Computed values

compound	symmetry	case	experimental value	functional	remark	result
Ti5O2	C2/c, monoclinic	(001) facet, 8.0 Å slab	-	PBEsol	-	surface energy 2.28 J/m2
Na3BrI2	Immm, orthorhombic	(010) facet, 9.4 Å slab	-	rSCAN	-	electron affinity 1.90 eV
NbCoNiAl	F-43m, cubic	-	-	PBEsol	-	density of states within about 0.2 eV of the Fermi level 0.992 states/eV per atom; mean Fermi velocity 2.183 10⁵ m/s; spin polarisation near the Fermi level -23.36 %; shear modulus (Hill average) 48.61 GPa; Young's modulus (Hill average) 135.1 GPa; elastic constant C11 230.4 GPa
MgLaCoAl2	P4/mmm, tetragonal	neutral V_{Al}, 30-atom cell, μi = μi(pure element)	-	LDA	-	defect formation energy 2.95 eV
Sr2Pt2GaAl	C2/c	neutral Ga vacancy, 24-atom cell, from the pure elements	-	r2SCAN	-	defect formation energy 1.44 eV
PbAt2	R-3m	sheet, 2 layers	-	PBEsol	-	mean electron mass 0.18 m_e
MnFe3Co2	Cmmm, orthorhombic	(010) facet, 6.0 Å slab	-	MEAM (force field)	-	surface energy 2.24 J/m2
VNi3	-	(10-10) film, about 8 Å thick, with Pd for the outermost Ni	-	PBEsol	-	calculated band gap 0.00 eV
IrPt4Pd3	C2/m, monoclinic	neutral V_{Pd} (next to 4 Pd and 8 Pt), supercell size: 32 atoms	-	optB88-vdW	-	density of states within about 0.4 eV of the Fermi level 1.438 states/eV per atom
ordered Ga0.5Al0.5As0.875Sb0.125	Cm, monoclinic	neutral V_{Ga} (site 2 of 4), 32-atom cell, μi = μi(pure element)	-	HSE06	doubtful: it includes the strain energy of another functional's geometry	defect formation energy 3.17 eV
ordered Cs0.5Rb0.5LaO2	P-6m2, hexagonal	(11-20) facet, 9.3 Å slab	-	PBEsol	-	electron affinity 0.87 eV
Bi2O2Te	I4/mmm, tetragonal	-	-	r2SCAN+rVV10	-	calculated gap between filled and empty levels 0.098 eV
UAs	Pm-3m, cubic	-	UAs (Fm-3m): ordered moment = 2.2 μB (for U)	LDA	-	density of states within about 0.4 eV of the Fermi level 2.562 states/eV per atom; spin polarisation near the Fermi level 70.85 %; largest spin moment on one atom 2.042 μB
ZrVO4	P2/c	neutral O vacancy (3-fold site), 24-atom cell, from the pure elements	-	HSE06	doubtful: it includes the strain energy of another functional's geometry	defect formation energy 3.73 eV
delafossite AgAlO2	R-3m, rhombohedral	Sn_{Al}, substituted fraction x = 1/7	undoped AgAlO2 (R-3m): optical gap = 3.6 eV (powder, diffuse reflectance)	HSE06	-	calculated widest gap near the Fermi level 2.123 eV; calculated gap between filled and empty levels 0.000 eV
Ti6PtTe2	P-62m, hexagonal	-	-	HSE06	-	calculated band gap 0.00 eV